Computed values

1. PbGeSSe [#38]: MACE-MPA-0 (machine-learned potential) (remark: doubtful: it includes the strain energy of another functional's geometry) heat of formation -0.26 eV atom⁻¹
2. Hf₃S₄Se₂ [#164], under biaxial strain of +2% in the (0001) plane: rev-vdW-DF2 (remark: without LO-TO splitting) highest-frequency Γ mode without LO–TO splitting 312 cm-1
3. Ge3Si [P63mc], -1.6% biaxial strain in the (0001) plane: Tersoff (force field) lowest Γ-point phonon frequency excluding acoustic modes (imaginary reported as negative) 75.73 cm-1
4. VPtS4 [P2/m], at 2 GPa: PBE+D3(BJ) a 4.990 Å, b-axis length 3.383 Å, lattice parameter c 5.948 Å, theoretical density 6.189 g/cm^3, average nearest-neighbor distance ⟨d_NN⟩ 2.363 Å, shortest Pt nearest-neighbour distance 2.375 Å
5. A15 Nb₃Si [#223], under 4 GPa pressure: r2SCAN meta-GGA a 5.060 Å, theoretical density 7.863 g/cm^3, average nearest-neighbor distance ⟨d_NN⟩ 2.605 Å, shortest Nb nearest-neighbour distance 2.530 Å, longest center-to-vertex distance in the Nb coordination polyhedron 3.099 Å, relative volume variation -2.032 %; vs experiment: Nb3Si (Pm-3n) at ambient pressure: a = 5.091 Å (X-ray diffraction); Nb3Si (Ti3P type, P42/n) at ambient pressure: density 7.52 g/cm³ (from lattice parameters)
6. L10 FePd: DFT (PBEsol) magnetic moment per atom 1.61 μB per atom; vs experiment: Fe0.5Pd0.5 (alloy, Fm-3m): saturation moment per atom 1.586 μB
7. FeS, sheet, +1.5% uniaxial strain in its plane, at right angles to a shortest lattice vector, other dimensions held: r2SCAN meta-GGA DOS within ~0.2 eV of E_F 0.432 states/eV per atom
8. scandium gallium nitride (Sc₂GaN₃) [#71]: PET-OMAD-S (machine-learned potential) mean atomic volume 10.6 Å³/atom
9. Sr2HfZrO6 [I4/m]: SevenNet-0 (machine-learned potential) lowest Γ-point phonon frequency excluding acoustic modes (imaginary reported as negative) -82.86 cm-1
10. TeMoO₆ [#11], keeping the WMoO₆ lattice: DFT (PBE) (remark: doubtful) DOS within ~0.4 eV of E_F 0.223 states/eV per atom
11. Cr₂OSI₂ [#25], under 3 GPa pressure: DFT-LDA magnetic moment per atom 1.00 μB per atom
12. barium tin nitride (BaSnN₃) [#74], keeping the BaSnO₃ lattice: SCAN theoretical band gap 0.00 eV
13. GeSi₁₃ [#160], -1% uniaxial deformation along [11̄00]: DFT (PBEsol) theoretical lowest direct bandgap 1.272 eV
14. indium aluminum phosphide (In₂AlP₃) [#119]: DFT (PBEsol) c33 102.0 GPa, c44 47.25 GPa, ν_VRH 0.288, Vickers hardness H_V from an empirical formula 5.438 GPa, polycrystalline P-wave velocity 5.436 km/s, transverse acoustic velocity v_T in polycrystalline form 2.964 km/s
15. NaBiTe2 [P4/mmm]: DFT (PBEsol) (remark: doubtful) avg. Fermi velocity v_F 3.422 10⁵ m/s
16. NbTiSiGe [#47]: PET-OMAD-S (machine-learned potential) (remark: without LO-TO splitting) highest-frequency Γ mode without LO–TO splitting 376 cm-1